Computed values

Zn<sub>3</sub>S<sub>2</sub>Te (Imm2) by EV93 -> calculated largest eigenvalue gap in the neighborhood of the Fermi level 1.788 eV, calculated gap between the highest occupied and lowest unoccupied levels 1.788 eV
4H-SnS<sub>2</sub>, platinum-for-tin substitution, 1 in 8 by DD-r2SCANH -> calculated largest eigenvalue gap in the neighborhood of the Fermi level 2.401 eV, calculated gap between the highest occupied and lowest unoccupied levels 2.401 eV; vs expt.: undoped SnS2 (4-layer polytype, P63mc): band gap 2.22 eV (optical absorption)
Rb<sub>3</sub>FeO<sub>3</sub> (C2/m), tin-for-iron substitution, 1 in 6 by DD-r2SCANH (remark: doubtful) -> calculated largest eigenvalue gap in the neighborhood of the Fermi level 2.433 eV
RbSbO<sub>2</sub> (C2/c), neutral copper interstitial, 32-atom cell by hybrid DFT (HSE06) -> calculated largest eigenvalue gap in the neighborhood of the Fermi level 1.851 eV, calculated gap between the highest occupied and lowest unoccupied levels 0.955 eV, total spin magnetic moment of the cell 1 Bohr magnetons, maximum local spin moment 0.061 Bohr magnetons
BS<sub>2</sub> (P2<sub>1</sub>/c) by PBE0 -> calculated largest eigenvalue gap in the neighborhood of the Fermi level 3.994 eV, calculated gap between the highest occupied and lowest unoccupied levels 3.994 eV
trirutile-type MgTa<sub>2</sub>O<sub>6</sub> by SCAN+rVV10 -> calculated largest eigenvalue gap in the neighborhood of the Fermi level 3.305 eV, calculated gap between the highest occupied and lowest unoccupied levels 3.305 eV; vs expt.: optical gap 4.28 eV (at an unstated temperature, from the absorption edge in transmission, on a single crystal)
LiBaOH (P4/nmm), neutral vacant barium site, 32-atom cell by N12 (remark: doubtful: the moment doesn't fit the electron count, so bands are partly filled on this k-mesh) -> calculated largest eigenvalue gap in the neighborhood of the Fermi level 2.857 eV, calculated gap between the highest occupied and lowest unoccupied levels 0.000 eV
CsK<sub>2</sub>CoO<sub>2</sub> (I4/mmm), neutral vacant oxygen site, 30-atom cell by DFT (PBEsol) (remark: doubtful: the run may have ended in a false, metastable or unconverged electronic or spin state) -> calculated largest eigenvalue gap in the neighborhood of the Fermi level 0.298 eV, calculated gap between the highest occupied and lowest unoccupied levels 0.000 eV
Zn4CsP3 (P4/mmm) by DFT (r2SCAN) -> calculated largest eigenvalue gap in the neighborhood of the Fermi level 0.372 eV, calculated gap between the highest occupied and lowest unoccupied levels 0.372 eV
InSeS (P2<sub>1</sub>/c), neutral oxygen interstitial, 24-atom cell by SOGGA11 -> calculated largest eigenvalue gap in the neighborhood of the Fermi level 1.724 eV, calculated gap between the highest occupied and lowest unoccupied levels 1.724 eV
Ni<sub>2</sub>SiO<sub>4</sub> spinel, sodium-for-nickel substitution, 1 in 16 by hybrid DFT (HSE06) -> calculated largest eigenvalue gap in the neighborhood of the Fermi level 4.131 eV, calculated gap between the highest occupied and lowest unoccupied levels 0.000 eV, total spin magnetic moment of the cell 29 Bohr magnetons, maximum local spin moment 1.700 Bohr magnetons
YLuTa<sub>2</sub>O<sub>8</sub> (C2), neutral hydrogen interstitial, 24-atom cell by HSE06@PBE -> calculated largest eigenvalue gap in the neighborhood of the Fermi level 4.511 eV, calculated gap between the highest occupied and lowest unoccupied levels 1.115 eV, total spin magnetic moment of the cell 1 Bohr magnetons, maximum local spin moment 0.418 Bohr magnetons